Simulation summary

HSE06@PBE run on tetragonal CsBaClI2 (P4/mmm, no. 123) finished: calculated bandgap = 4.6 eV
PBE+D3(BJ) run on GaAl3O6 (R-3), -1% biaxial strain in the (0001) plane finished: calculated bandgap = 4.7 eV; vs experiment: GaAl3O6 (alloy, R-3c): band gap = 7.88 eV (film, XPS energy-loss onset)
PBE run on cubic perovskite YAlO3 finished: calculated bandgap = 2.9 eV
GFN1-xTB (tight binding) run on trigonal WMo3S7Te (P3m1, no. 156), +1% (0001) biaxial strain finished: calculated bandgap = 0.5 eV
PBEsol run on TiNbCo6 (P4/mmm), +1% uniaxial strain along [001] finished: calculated bandgap = 0.0 eV
PBE+D3(BJ) run on anti-Ruddlesden-Popper Sr4P2O (I4/mmm) finished: calculated bandgap = 1.3 eV
HSE06 run on antiperovskite Ca3SnO, at the lattice parameters of Ca3PbO finished: calculated bandgap = 0.5 eV
GLLB-SC run on matlockite (PbFCl) (P4/nmm, no. 129), +1.5% (001) biaxial strain finished: calculated bandgap = 6.1 eV; vs experiment: unstrained PbFCl (P4/nmm): band gap = 5.2 eV (single crystal, reflection spectroscopy)
HSE06 run on K2AgAlCl6 (Fm-3m), +0.8% biaxial strain in the (001) plane finished: calculated bandgap = 3.6 eV
PBE+D2 run on rutile-type FeF2 finished: calculated bandgap = 0.5 eV
PBE+D3(BJ) run on InCu7O4 (C2/m), +0.75% biaxial strain in the (001) plane finished: calculated bandgap = 0.4 eV
AM05 run on trigonal CdZnS2 (P3m1, no. 156) finished: calculated bandgap = 1.3 eV
MS2 run on Al5C3N (P63/mmc), +2% uniaxial strain along [0001], other dimensions held finished: calculated bandgap = 1.6 eV; vs experiment: unstrained Al5C3N (alloy, P63/mmc): band gap = 2.2 eV
AM05 run on SnSi2O6 (C2), at 8 GPa finished: calculated bandgap = 3.1 eV
r2SCAN run on orthorhombic Ti3CN2 (Cmmm, no. 65) finished: calculated bandgap = 0.0 eV
PBEsol run on tetragonal PtNi3AuZn3 (P-4m2, no. 115) finished: calculated bandgap = 0.0 eV
HSE06@PBE run on monoclinic PtPdS4 (P21/c, no. 14) finished: calculated bandgap = 1.1 eV
r²SCAN+D3(BJ) run on BiSbSe3, sheet finished: calculated bandgap = 0.9 eV
HSE06@PBE run on orthorhombic Sr2HfZrO6 (Pmna, no. 53) finished: calculated bandgap = 5.6 eV
PBE0 run on orthorhombic GeTiO4 (Cmmm, no. 65) finished: calculated bandgap = 3.6 eV
PBEsol run on rutile WO2 (P42/mnm, no. 136), -3% biaxial strain parallel to (110), zero out-of-plane strain finished: calculated bandgap = 0.0 eV
rVV10 run on fluorite-type NiSi2 finished: calculated bandgap = 0.0 eV
HSE06 run on tetragonal In2GaN3 (I-4m2, no. 119) finished: calculated bandgap = 1.1 eV
PBE run on elpasolite Cs2AgSbCl6 finished: calculated bandgap = 1.4 eV
HSE06 run on orthorhombic Sc3GaN4 (Cmmm, no. 65) finished: calculated bandgap = 1.6 eV
PBE0@PBE run on monoclinic ZrO2 (P21/c, no. 14), -1.6% (010) biaxial strain finished: calculated bandgap = 6.4 eV; vs experiment: unstrained ZrO2 (P21/c): band gap = 5.5 eV
GW (G0W0@PBE) run on rhombohedral Sn3S2Se4 (R3, no. 146), at 2 GPa finished: calculated bandgap = 0.8 eV
GW (G0W0@PBE) run on CsCl-type CsBr (Pm-3m, no. 221), +2.4% (110) biaxial strain finished: calculated bandgap = 6.8 eV; vs experiment: unstrained CsBr (Pm-3m): band gap = 7.3 eV
PBEsol run on GaAlN2 (P3m1) finished: calculated bandgap = 2.6 eV
HSE03 run on In2SeS, sheet, +1% biaxial strain in its plane finished: calculated bandgap = 2.0 eV
HSE06@PBE run on trigonal Se (P3221, no. 154) finished: calculated bandgap = 1.0 eV; vs experiment: band gap = 1.8 eV (grey (trigonal))
HSEsol run on tetragonal GaAlO3 (I4/mcm, no. 140) finished: calculated bandgap = 1.9 eV; vs experiment: GaAlO3 (alloy, R-3c): band gap = 6.45 eV (film, XPS energy-loss onset)